DFT results

- lithium copper silicide LiCu2Si [Fm-3m, #225]: r2SCAN meta-GGA minimum over directions of the r2SCAN phonon-limited resistivity ρ at 300 K 5.39 uOhm cm, resistivity anisotropy ρ_max/ρ_min (r2SCAN) 1, resistivity due to phonon scattering at 77 K, calculated with Ziman's formula 0.76 uOhm cm, phonon-limited (1/ρ)(dρ/dT) at T = 300 K from r2SCAN 0.381 % per K, τ_Drude (300 K, r2SCAN) 15.1 fs, unscreened plasma frequency ωp from the r²SCAN functional 7.76 eV
- TaLi2SbO6 [P-1, #2]: r2SCAN meta-GGA volume 11.6 Å³/atom
- lithium beryllium bromide LiBeBr3 [C2/c, #15]: r²SCAN+rVV10 (remark: without LO-TO splitting) highest phonon wavenumber at q = 0 (without LO–TO splitting) 536 cm^-1
- InTaO3 [R-3]: HSE06 hybrid DFT calculated minimum direct band gap 2.22 eV
- SnS2 (stannic sulfide) [Fd-3m, #227]: r²SCAN+rVV10 frequency of the lowest-lying optical mode 63 cm^-1, highest Γ-point phonon frequency including LO–TO splitting 340 cm^-1
- Ta2Ni3 [P4/nmm]: r²SCAN+rVV10 formation enthalpy -0.29 eV per atom
- SrS4O13 [P1, #1]: HSE06 hybrid DFT calculated bandgap 7.21 eV
- anatase-type tantalum oxide nitride: r²SCAN+rVV10 volume 13.0 Å³/atom [experiment: TaON (P21/c): volume = 10.66 Å³/atom (diffraction)]
- CdZnC2O6 [P-1, #2], temperature: 300, mass of: Zn, mass: 24.3: Boltzmann equation in r²SCAN, with Zn's mass set to 24.3 orientation-averaged phonon thermal conductivity at 300 K from the Boltzmann transport equation using r²SCAN and a modified mass for one element 2.27 W/(m K), phonon thermal conductivity κph in the highest-κ direction at 300 K, from the Boltzmann equation with r2SCAN and a modified mass for one element 2.47 W/(m K), smallest principal component of the lattice thermal conductivity tensor at 300 K from the Boltzmann transport equation with r²SCAN and a modified mass for one element 2.07 W/(m K), ratio of maximum to minimum directional lattice thermal conductivity at 300 K from the Boltzmann transport equation with r2SCAN and an altered atomic mass for one element 1.19, direction-averaged κL at 300 K without isotope scattering (r2SCAN phonon BTE, modified atomic mass for one element) 2.28 W/(m K), average frequency-normalised phonon broadening at 300 K from Boltzmann transport in r2SCAN with a modified mass for one element 3.3 %
- rock-salt SnSe [Fm-3m]: HSE06 hybrid DFT calculated bandgap 0.00 eV [experiment: SnSe (orthorhombic distorted rock salt): band gap = 0.9 eV (300 K, indirect)]
- MgAl intermetallic [P4/nmm, #129]: phonons alone in PBEsol, at 300 K electron MFP at 300 K 16.8 nm
- scandium hafnium ruthenium silicide ScHf2Ru3Si3 [Amm2, #38]: r²SCAN+rVV10 volume 15.4 Å³/atom
- RbPbBr3 [P4/mbm]: r²SCAN+rVV10 me* 0.25 m₀
- sodium barium phosphide NaBaP [P-62m, #189]: r²SCAN+rVV10 crystal density 3.77 g/cc, energy relative to competing phases -75 meV per atom, cohesive energy Ec 3.29 eV per atom
- NaSn2As3O12 [R-3, #148]: r²SCAN+rVV10 volume 14.0 Å³/atom
- L12 PbPt3 [Pm-3m, #221]: r²SCANh calculated bandgap 0.00 eV